DFT results

## BaInPbH (P3m1)
HSE06 results
enthalpy of formation: -0.48 eV atom⁻¹

## triclinic Na2GeRuO6 (No. 1)
r²SCAN results
net magnetization: 0.00 μ_B/atom

## hexagonal Re2Be2C3 (No. 194)
r²SCAN results
net magnetization: 0.00 μ_B/atom

## Mn3Te2Se4 (P3m1)
r2SCAN+rVV10 results
net magnetization: 1.03 μ_B/atom

## rhombohedral VCo2Pt2 (No. 166)
r²SCAN results
mean atomic volume: 13.3 Å³ per atom

## orthorhombic Pb2SnF6 (No. 42)
r²SCAN results
enthalpy of formation: -2.47 eV atom⁻¹

## tetragonal RbAuTe2 (No. 127)
HSE06 results
calculated band gap: 1.28 eV

## monoclinic FeIrAs4 (No. 10)
r²SCAN results
mean atomic volume: 16.4 Å³ per atom

## monoclinic Li2ZrO3 (No. 15)
G0W0 with the Bethe-Salpeter equation (from r2SCAN) results
calculated optical energy gap from BSE on top of G0W0: 5.73 eV
lowest zero-momentum exciton energy EX (G0W0/BSE): 5.75 eV
calculated Eb of the optical-gap exciton: 0.58 eV
expt.: smallest direct gap = 5.5 eV (powder, UV-vis diffuse reflectance)

## WXeOF6 (P1)
r2SCAN+D4 results
density: 4.61 g/cc
energy above the convex hull of competing phases: 197 meV/atom

## tetragonal KCuF4 (No. 140)
r²SCAN results
mean atomic volume: 15.3 Å³ per atom

## VRh3Ge2 (P21/m)
r²SCAN results
density: 9.89 g/cc
energy above the convex hull of competing phases: 31 meV/atom
cohesive energy (E_coh): 5.31 eV atom⁻¹
D(EF): 0.63 per eV per atom